In experiments on Zn3P2 (P42/nmc) at ambient pressure, the volume is 18.59 Å³/atom (diffraction). We ran DFT-r2SCAN on Zn3P2 [Ia-3] (at 20 gigapascals) and found that its atomic volume is 15.3 Å³ per atom.

We ran rev-vdW-DF2 on B3N2P [P-6m2] and found that its formation enthalpy is -0.11 eV/atom.

When MnCoSeTe [P3m1] (uniaxial strain ∥ [0001]: +1.5%, transverse dimensions constant) is calculated with PET-OMat-S (machine-learned potential), the elastic strain energy is 1.068 meV/atom and the stress along the uniaxial loading direction (positive for tension) is 1.208 GPa.

When MnFePtPd9 [P3m1] (in the MnFePtNi9 lattice) is calculated with optB88-vdW, the net magnetic moment μ is 0.71 Bohr magnetons per atom.